Calculated properties

| Formula | Symmetry | Case | Functional | Remark | Result | experiment |
|---|---|---|---|---|---|---|
| SnCdSeTe | R3m | - | GGA-PBEsol | - | average vF 4.640 10⁵ m/s | - |
| Ga1 In1 N8 Y6 | C2/m, #12 | +0.8% uniaxial strain along [010] | DFT-LDA | - | average volume per atom 13.2 Å^3/atom | - |
| Al1 Ga1 In2 P4 | R3m, #160 | - | GGA-PBEsol | - | directionally averaged hole effective mass (harmonic mean) 0.215 m₀ | - |
| SrCaTiZrO6 | F-43m | - | HSE | - | calculated smallest direct gap 3.962 eV | - |
| Al8 Cu2 Pt1 Ru1 | C222, #21 | - | MACE-MPA-0 (machine-learned potential) | - | lowest q = 0 optical phonon frequency ν_opt (minus sign if imaginary) 66.91 1/cm | - |
| Ba3 Hf1 O9 Ti2 | P4mm, #99 | - | GGA-PBE | - | lattice parameter a 4.096 Å; c 12.33 Å; density 6.666 g/cc; mean NN distance 2.166 Å | - |
| Fe1 Ga1 Ge3 Ni3 | Pmc2_1, #26 | - | GGA-PBE | - | lattice parameter a 3.832 Å; unit-cell edge length b 11.61 Å; c 4.923 Å | - |
| Cl6 Mn1 Sn1 | R3, #146 | - | DFT-LDA | doubtful | me* 1.07 m₀ | - |
| B2 NiAl | - | - | r²SCAN | - | near-Fermi-level density of states (DOS, window half-width ≈ 0.2 eV) 0.400 states/eV per atom; average vF 7.556 10⁵ m/s; Tm 2089 K | melting point = 1911 K |
| Au1 Na1 Se1 | P4/nmm, #129 | - | revPBE | - | lowest q = 0 optical phonon frequency ν_opt (minus sign if imaginary) -66.59 1/cm | - |
| brookite TiO2 | Pbca, #61 | - | GGA-PBE | - | directionally averaged hole effective mass (harmonic mean) 1.491 m₀ | TiO2 (anatase, I41/amd): hole mass = 0.8 m_e (298 K) |
| antifluorite Li2Te | - | - | GGA-PBEsol | - | lowest q = 0 optical phonon frequency ν_opt (minus sign if imaginary) 258.6 1/cm; mean electronic dielectric constant ε∞ 5.112; direction-averaged n(0) 2.261; refractive index difference ne − no 0.000 | - |